calcium rhodium gallium germanide (CaRh$_{3}$GaGe) (space group P$\bar{6}$m2, #187), V$_{Ca}$[0], 36-atom cell, from the pure elements | vdW-DF-C09 (remark: doubtful: it includes the strain energy of another functional's geometry) | formation energy: 4.5 eV
cesium gallium hydride (CsGaH$_{4}$) (space group Pnma, #62), (100) face, 4.9 Å film | DFT-HSE06 | conduction band minimum below the vacuum level: 1.1 eV
Ti-Ta-Mo-Al compound TiTaMoAl (space group P4mm, #99), (110) face, 6.9 Å film | GAM | theoretical E$_{g}$: 0.0 eV
Hf$_{8}$CN$_{4}$ (space group R$\bar{3}$m, #166), W$_{Hf}$ (3-fold site), 1 in 32 | BEEF-vdW | electronic density of states near the Fermi level (within about 0.4 eV): 0.445 states/eV per atom
titanium molybdenum carbide (Ti$_{4}$MoC$_{4}$) (space group I4/m, #87), (001) face, 4.3 Å film | DFT-PBEsol | electron work function: 3.9 eV
scandium oxide (Sc$_{3}$O) (space group P6$_{3}$/mcm, #193), C$_{i}$[0], 24-atom cell, Sc-rich | SCAN (remark: doubtful: it includes the strain energy of another functional's geometry) | formation energy: -1.5 eV
SbTeSe (space group C2/m, #12), (100) face, 12.5 Å film | HSE12s (remark: doubtful: it includes the strain energy of another functional's geometry) | γ$_{surf}$: 0.3 J m-2
Cu2SiS3 (space group Cmc21), (100) surface, 16.2 Å film | HSEsol | theoretical smallest direct gap: 2.960 eV; vs observed: bulk Cu2SiS3 (Cc): band gap 2.56 eV (powder)
TaCo2NiSi5, (11-20) film, about 8 Å thick (on the ordered crystal's own axes), with Pt for the outermost Co | DFT-PBEsol | mean nearest-neighbor separation: 2.323 Å | thickness between the outermost atoms: 6.101 Å | nearest-neighbor distance between a substituted site and the rest of the film: 2.400 Å
Ga$_{2}$Al$_{4}$P$_{3}$Sb$_{3}$ (space group P$\bar{4}$m2, #115), V$_{Al}$[0] (site 2 of 2), 24-atom cell | DFT-r2SCAN | theoretical energy of the lowest unoccupied state relative to the highest occupied state: 0.000 eV
RuNi8 (space group I4/mmm), (110) surface, 10.5 Å film | DFT-PBEsol | electronic density of states near the Fermi level (within about 0.2 eV): 1.657 states/eV per atom | degree of spin polarisation around E$_{F}$: -26.32 % | maximum local spin moment: 0.693 Bohr magnetons
Pd4Ni4Pt (space group I4/mmm) | EAM (force field) | V/N: 13 Å^3/atom
D019 TiAl$_{3}$, He$_{i}$[0], 48-atom cell | DFT-HSE06 | electronic density of states near the Fermi level (within about 0.4 eV): 0.366 states/eV per atom
enargite-type Cu3PSe4, B dopant on a Cu site (site 2 of 2), 8.33% B | DFT-r2SCAN (remark: doubtful: the cells may differ in a second way, such as a distortion that only some of them made, so their differences needn't come from the stated change) | average of the 4 shortest interatomic distances from the doping site: 2.254 Å
barium strontium platinum oxide (BaSrPtO$_{3}$) (space group C2/m, #12), (100) face, 12.9 Å film | DFT-HSE06 | theoretical E$_{g}$: 2.1 eV
cadmium zinc telluride (CdZn$_{2}$Te$_{3}$) (space group Cc, #9), Cu$_{Cd}$, 1 in 6 | PET-OMat-S+D3(BJ) (machine-learned potential) | ΔE$_{sub}$: 0.8 eV